DFT results

[DFT-PBEsol] CdTe (space group P42/mnm) (remark: without LO-TO splitting): highest-frequency Γ mode without LO–TO splitting = 160 cm^-1; vs expt.: CdTe (F-43m): highest zone-centre phonon 141 cm⁻¹ (Raman scattering)
[DFT-PBEsol] BaPdGa3 (space group I4mm) (remark: without LO-TO splitting): highest-frequency Γ mode without LO–TO splitting = 183 cm^-1
[DFT-r2SCAN] BSi2As (space group I-42d), pressurized to 1.5 GPa (remark: without LO-TO splitting): highest-frequency Γ mode without LO–TO splitting = 767 cm^-1
[r2SCAN+D3(BJ)] B2PAs (space group I-42d), uniaxial strain ∥ [110]: -1.5% (remark: without LO-TO splitting): highest-frequency Γ mode without LO–TO splitting = 814 cm^-1
[DFT-PBEsol] MgHfZn (space group P4/nmm) (remark: without LO-TO splitting): highest-frequency Γ mode without LO–TO splitting = 258 cm^-1
[GFN1-xTB (tight binding)] tetragonal PtS, -2.4% (110) biaxial strain (remark: doubtful: it relaxed to a cell whose proportions differ from the given one's by over 8%; without LO-TO splitting): highest-frequency Γ mode without LO–TO splitting = 390 cm^-1
[PET-OMat-S (machine-learned potential)] BaLaS2F (space group P4/nmm), +0.5% (100) biaxial strain (remark: without LO-TO splitting): highest-frequency Γ mode without LO–TO splitting = 351 cm^-1
[DFT-PBEsol] BaAuGaGe2 (space group I-4m2) (remark: without LO-TO splitting): highest-frequency Γ mode without LO–TO splitting = 199 cm^-1
[MACE-MPA-0 (machine-learned potential)] CaCu4Sb2 (space group R-3m) (remark: without LO-TO splitting): highest-frequency Γ mode without LO–TO splitting = 183 cm^-1
[rVV10] SnMo3S6Te2 (space group P3m1) (remark: without LO-TO splitting): highest-frequency Γ mode without LO–TO splitting = 401 cm^-1
[DFT-PBEsol] Li3TaO4 (space group I-42m), on the lattice of Li3VO4 (remark: without LO-TO splitting): highest-frequency Γ mode without LO–TO splitting = 842 cm^-1
[r2SCAN+D3(BJ)] GaVO4 (space group Cmcm) (remark: without LO-TO splitting): highest-frequency Γ mode without LO–TO splitting = 965 cm^-1